Simulation summary

diamond-cubic Ge in Fd-3m / DFT (r2SCAN) / Poisson's ratio (Hill average) 0.199 / Vickers hardness (empirical estimate) 8.295 GPa / longitudinal speed of sound in a polycrystal 5.271 km/s / transverse speed of sound in a polycrystal 3.230 km/s / elastic Debye temperature 373.8 K; vs lab value: Poisson's ratio = 0.28, Knoop hardness = 780 kgf/mm² (diamond, 300 K), longitudinal speed of sound = 5.41 km/s, transverse speed of sound = 3.1 km/s (293 K), Debye temperature = 374 K
osbornite (TiN), strained +3% in shear between [001] and [110] / GFN1-xTB (tight binding) / lowest optical phonon at the zone centre (negative if imaginary) 285.1 cm⁻¹
orthorhombic RbCdNiF6 in Imma / PBE+U / volume 15.4 Å³/atom
InS, 2D sheet, uniaxially strained by -1.2% along a shortest lattice vector / DFT (PBEsol) (remark: doubtful) / hole mass (harmonic mean over directions) 2.694 m_e
WS2, 2D sheet, in-plane ε_xx = ε_yy = +3% / DFT-LDA (remark: without LO-TO splitting) / highest zone-center phonon frequency 428 cm-1
orthorhombic ordered Ge0.5Si0.5O2 in C2221, uniaxial ε_[001] = +2%, ε_⊥ = 0 / DFT (PBE) / hole mass (harmonic mean over directions) 2.587 m_e
monoclinic Ni2Cu3 in C2/m, (001) in-plane biaxial strain of -3% / EAM (force field) / volume 11.3 Å³/atom
NbSnSe2Te2, sheet, +4.8% biaxial strain in its plane / DFT (PBE) (remark: doubtful) / work function 5.10 eV
rhombohedral Ba2MgB6O12 in R-3, under 3 GPa / DFT (PBE) / mean electron effective mass 0.53 m_e
Li2NbOsO6 in R3 / DFT-LDA / volume 10.1 Å³/atom
tetragonal TiTaO4 in P-4m2 / MACE-MPA-0 (machine-learned potential) / volume 10.5 Å³/atom
zinc-blende ZnSe in F-43m, (111) in-plane biaxial strain of +1% / SevenNet-0 (machine-learned potential) / volume 24.0 Å³/atom; vs lab value: unstrained ZnSe (F-43m): volume = 22.76 Å³/atom (diffraction)
orthorhombic Zr2VRu3Si3 in Amm2, (001) in-plane biaxial strain of -1.2% / DFT (PBE) / lattice constant a 3.628 Å / lattice constant b 11.06 Å / lattice constant c 6.737 Å / density 7.624 g/cm³ / mean distance to the nearest neighbour 2.521 Å / shortest distance from Ru to its first shell of neighbours 2.383 Å
WTi3Si4 in Pmm2, +0.5% biaxial strain in the (010) plane / DFT (PBEsol) / longest distance from Si to its first shell of neighbours 2.987 Å / strain normal to the (010) plane -0.359 %
tetragonal In7As6Sb in I-4m2 / PET-OMAD-S (machine-learned potential) / elastic constant C44 32.43 GPa
trigonal ordered Ga0.5Al0.5P in P3m1 / PBE+D3(BJ) / volume 20.3 Å³/atom
orthorhombic ordered W0.5Mo0.5O3 in Pmm2, uniaxial strain ∥ [001]: +0.75% / DFT (PBEsol) (remark: doubtful: the gap is so narrow that the bands may be inverted) / hole mass (harmonic mean over directions) 1.645 m_e
AlB2N2P in P-6m2, at 1 GPa / PBE+D3(BJ) / lattice constant a 2.986 Å / density 2.389 g/cm³ / mean distance to the nearest neighbour 1.724 Å / shortest distance from N to its first shell of neighbours 1.724 Å / longest distance from N to its first shell of neighbours 1.724 Å
monoclinic ordered Sn0.25Ge0.75S in Pm / DFT (r2SCAN) (remark: doubtful: it includes the strain energy of another functional's geometry) / formation energy -0.30 eV/atom
orthorhombic MgF2 in Imma, relaxed from Imma / HSE06@PBE / computed smallest direct gap 8.641 eV; vs lab value: MgF2 (P42/mnm): band gap = 12.4 eV (reflectance)
Ti4GeSi7 in C2, -3.6% uniaxial strain along [010] / DFT (PBE) / density of states within about 0.4 eV of the Fermi level 0.351 states/eV per atom
orthorhombic CaMn2PbO6 in Amm2 / PBE+U / formation energy -2.02 eV/atom
trigonal GaBNP in P3m1 / MACE-MPA-0 (machine-learned potential) / lowest optical phonon at the zone centre (negative if imaginary) 124.4 cm⁻¹
monoclinic Zr2CN in Pm / PET-MAD-S 1.6 (machine-learned potential) / formation energy -1.42 eV/atom
cubic RuNiAl2 in Fm-3m / MACE-MPA-0 (machine-learned potential) / shear modulus (Hill average) 90.52 GPa / Young's modulus (Hill average) 235.4 GPa / elastic constant C11 273.8 GPa / elastic constant C12 157.9 GPa / elastic constant C44 122.0 GPa / Poisson's ratio (Hill average) 0.300
tetragonal ordered Sn0.5Ge0.5O in P4/nmm, (001) in-plane biaxial strain of +3% / DFT-LDA / volume 15.6 Å³/atom
IrCo4Si10 in I4/mmm / DFT (PBEsol) (remark: doubtful: it includes the strain energy of another functional's geometry) / formation energy -0.55 eV/atom
rhombohedral PbSiC2 in R3m / DFT (PBE) / volume 14.4 Å³/atom
HfZrN2 in R-3m / DFT (PBE) / density of states within about 0.2 eV of the Fermi level 0.311 states/eV per atom / mean Fermi velocity 8.635 10⁵ m/s
BiP3Se2Te4 in Imm2 / DFT (r2SCAN) / volume 25.9 Å³/atom
hexagonal ordered In0.5Ga0.5Se in P63mc / PET-MAD-S 1.6+D3(BJ) (machine-learned potential) / bulk modulus 30 GPa
HgF2 in Fm-3m, at 2.5 GPa / PBE0@PBE / computed band gap 3.73 eV